{"formula": "tetragonal ordered Ti3Ga0.5Al0.5C", "sg": "P4/mmm", "case": "magnesium on the titanium site (site 3 of 3), Mg doping level: 8.33%", "xc": "DFT (PBEsol)", "density of states within about 0.4 eV of the Fermi level [states/eV per atom]": 0.644}
{"formula": "tetragonal PbTiO3", "sg": "P4mm", "experiment": "volume = 12.66 Å³/atom (90 K, diffraction)", "xc": "SevenNet-0 (machine-learned potential)", "volume [Å³ per atom]": 14.3}
{"formula": "tetragonal PdNiSi2(110) surface", "sg": "P4mm", "case": "9.1 Å thick", "xc": "DFT (PBEsol)", "density of states within about 0.2 eV of the Fermi level [states/eV per atom]": 0.257}
{"formula": "orthorhombic FeAsCl(010) surface", "sg": "Pmn21", "case": "22.9 Å thick", "xc": "DFT (PBEsol)", "remark": "doubtful", "surface energy [J/m²]": 1.80}
{"formula": "hexagonal Tl3Cl2I", "sg": "P-6m2", "xc": "DFT (PBE)", "hole mass (harmonic mean over directions) [m_e]": 0.423, "shear modulus (Hill average) [GPa]": 5.04, "Young's modulus (Hill average) [GPa]": 13.74, "elastic constant C11 [GPa]": 19.93, "elastic constant C12 [GPa]": 13.61}
{"formula": "tetragonal MgGePb2N4", "sg": "I-4", "case": "silver on the germanium site, 1/4 substitution", "xc": "r2SCAN+D3(BJ)", "density of states within about 0.4 eV of the Fermi level [states/eV per atom]": 0.243}
{"formula": "AlYO3", "sg": "P3m1", "case": "(11-20) surface, 5.0 Å film", "xc": "DFT (PBE)", "remark": "doubtful: it includes the strain energy of another functional's geometry", "surface energy [J/m²]": 0.22}
{"formula": "rhombohedral PbCdTe2", "sg": "R-3m", "xc": "SevenNet-0 (machine-learned potential)", "energy of formation [eV per atom]": -0.38}
{"formula": "monoclinic Sr3P4", "sg": "Cc", "xc": "DFT (r2SCAN)", "lattice constant a [Å]": 5.860, "lattice constant b [Å]": 17.43, "lattice constant c [Å]": 7.741}
{"formula": "trigonal In2AlPAs2(11-20) surface", "sg": "P3m1", "case": "8.4 Å thick", "xc": "HSEsol", "electron affinity [eV]": 3.80}
{"formula": "triclinic ordered AlIn0.5Ga1.5AsN2", "sg": "P1", "xc": "DFT (PBE)", "mean electron mass [electron masses]": 0.13}
{"formula": "trigonal MoSSe", "sg": "P-3m1", "case": "freestanding sheet, 2-layer", "xc": "hybrid DFT (HSE06)", "ionization potential [eV]": 6.21}
{"formula": "Na3As-type Rb3As", "sg": "P63/mmc", "case": "(0001) surface, 10.9 Å film", "xc": "DFT-LDA", "remark": "doubtful: it includes the strain energy of another functional's geometry", "surface energy [J/m²]": 0.25}
{"formula": "rhombohedral ordered GaSe0.5S0.5", "sg": "R3m", "case": "freestanding sheet, 1L", "xc": "RPBE+D3(BJ)", "remark": "doubtful", "electron affinity [eV]": 3.77}
{"formula": "monoclinic NiAu(001) surface", "sg": "C2/m", "case": "17.1 Å thick", "xc": "CHGNet 0.3.0 (machine-learned potential)", "surface energy [J/m²]": 0.82}
{"formula": "Ruddlesden-Popper barium orthoplumbate(001) surface", "sg": "I4/mmm", "case": "13.3 Å thick", "xc": "DFT (PBEsol)", "surface energy [J/m²]": 0.59}
{"formula": "ReMoSbS2", "sg": "Pm", "xc": "DFT (PBEsol)", "energy of formation [eV per atom]": -0.42}
{"formula": "Cr3TaCN3", "sg": "P3m1", "case": "P substituting for C, 1 in 4", "xc": "MACE-MPA-0 (machine-learned potential)", "substitution energy [eV]": -0.06}
{"formula": "α-SnO", "sg": "P4/nmm", "case": "sheet, 3 layers", "xc": "PBE+D3(BJ)", "cleavage energy [J/m²]": 0.58}
{"formula": "HgTe", "case": "(110) film, about 7 Å thick, with Se for the outermost Te", "xc": "DFT-LDA", "ionization potential [eV]": 5.59}
{"formula": "tetragonal titanium disulfide(110) surface", "sg": "I-42d", "case": "9.6 Å thick", "experiment": "bulk TiS2 (C6, P-3m1): optical gap = 0.7 eV (298 K, Ti1+xS2, x near 0)", "xc": "revPBE", "remark": "doubtful: the cells may differ in a second way, such as a distortion that only some of them made, so their differences needn't come from the stated change", "calculated band gap [eV]": 1.23}
{"formula": "TaMoS2Se2", "sg": "P3m1", "case": "neutral Mo vacancy, 24-atom cell", "xc": "vdW-DF-cx", "density of states within about 0.4 eV of the Fermi level [states/eV per atom]": 0.654}
{"formula": "Ti3W3Al2C4", "sg": "P-3m1", "case": "neutral Ti vacancy (6-fold site), 48-atom cell", "xc": "DFT (PBE)", "mean outward shift of the defect site's first shell of neighbours [Å]": 0.019, "largest shift of a host atom [Å]": 0.052}
{"formula": "monoclinic GaB3N3As", "sg": "Cm", "case": "freestanding sheet, 1L", "xc": "HSE06@PBE", "remark": "doubtful", "electron affinity [eV]": 2.46}
{"formula": "β-silicon nitride", "case": "neutral nitrogen-site vacancy (site 2 of 2), N-rich environment, 28 atoms per supercell", "xc": "PET-OMat-S (machine-learned potential)", "defect formation energy [eV]": 4.96}
{"formula": "triclinic MnAlO3", "sg": "P-1", "case": "nitrogen on the oxygen site (site 2 of 3), 1/18 substitution", "xc": "HSEsol", "calculated widest gap near the Fermi level [eV]": 2.445, "calculated gap between filled and empty levels [eV]": 2.445, "net spin moment of the cell [μB]": 1, "largest spin moment on one atom [μB]": 3.275}
{"formula": "cubic CrMo", "sg": "Pm-3m", "xc": "DFT (r2SCAN)", "remark": "doubtful", "calculated band gap [eV]": 0.00}
{"formula": "monoclinic Ga3Se2S", "sg": "Cm", "xc": "PBE+D3(BJ)", "mean electron mass [electron masses]": 0.14}
{"formula": "hcp silver(0001) surface", "sg": "P63/mmc", "case": "4.7 Å thick", "experiment": "Ag (Fm-3m): mean surface energy = 1.14 J/m² (crystal-vapour)", "xc": "DFT (r2SCAN)", "surface energy [J/m²]": 0.88}
{"formula": "trigonal silicon dicarbide(10-11) surface", "sg": "P-3m1", "case": "11.9 Å thick", "xc": "DFT (r2SCAN)", "remark": "doubtful: it includes the strain energy of another functional's geometry", "surface energy [J/m²]": 2.30}
{"formula": "rhombohedral PbTiTe3", "sg": "R3m", "xc": "rev-vdW-DF2", "volume [Å³ per atom]": 30.5}
{"formula": "L12 Ag3In(111) surface", "case": "7.2 Å thick", "xc": "DFT (PBEsol)", "remark": "doubtful", "density of states within about 0.2 eV of the Fermi level [states/eV per atom]": 0.498}